At the r2SCAN+rVV10 level, RbZn4As3 (P63/mmc) shows an atomic volume of 22 Å3/atom. Experimentally, RbZn4As3 (P4/mmm) has a volume of 22.52 Å³/atom (200 K, diffraction). According to r2SCAN+rVV10, RbKGe2Cl6 (Pc) has an atomic volume of 29 Å3/atom. At the r²SCAN level, Li2CdSiSe2S2 (Pmn21) shows an atomic volume of 22 Å3/atom. At the r2SCAN+rVV10 level, Mn2F7 (C2) shows an atomic volume of 12 Å3/atom. According to r²SCAN, MoTc (Pm-3m) has an atomic volume of 15 Å3/atom. According to r²SCAN, Cs3RbI4 (Im-3m) has an atomic volume of 48 Å3/atom. According to r²SCAN, Ag3Pd3O8 (R-3m) has an atomic volume of 13 Å3/atom. According to PBE0, CrAsO4 (I41md) has an atomic volume of 9 Å3/atom. According to HSE06, K5Na3O4 (I-42m) has an atomic volume of 19 Å3/atom. At the GGA-PBE level, CsMnMoCl6 (F-43m) shows an atomic volume of 28 Å3/atom. At the r²SCAN level, La2AsO2 (Fddd) shows an atomic volume of 23 Å3/atom. At the r2SCAN+rVV10 level, ZrTi2S6 (P21/m) shows an atomic volume of 20 Å3/atom. At the r2SCAN+rVV10 level, Th3ReSi4Cl (P-3m1) shows an atomic volume of 22 Å3/atom. According to r2SCAN+U, KFe2F7 (Cmc21) has an atomic volume of 15 Å3/atom. At the r2SCAN+rVV10 level, K4Zn3Ga2Sb3 (P-6m2) shows an atomic volume of 30 Å3/atom. According to r²SCAN, SrMgSiO4 (Pnma) has an atomic volume of 12 Å3/atom. According to GGA-PBE, Ti2VO6 (P42/mnm) has an atomic volume of 10 Å3/atom. At the r²SCAN level, B20 CrGe (P213) (no spin) shows an atomic volume of 13 Å3/atom. According to r²SCAN, CaRuRhP2 (P4/nmm) has an atomic volume of 16 Å3/atom. According to r2SCAN+U, NiFe2TiO6 (R3) has an atomic volume of 10 Å3/atom. At the r2SCAN+rVV10 level, PbBi4Te7 (P-3m1) shows an atomic volume of 35 Å3/atom. According to r²SCAN, NaCuZnF6 (R-3) has an atomic volume of 12 Å3/atom. According to r²SCAN, MgSn2F6 (P21/c) has an atomic volume of 19 Å3/atom. According to r²SCAN, Tl2TiCl5 (Cmmm) has an atomic volume of 30 Å3/atom.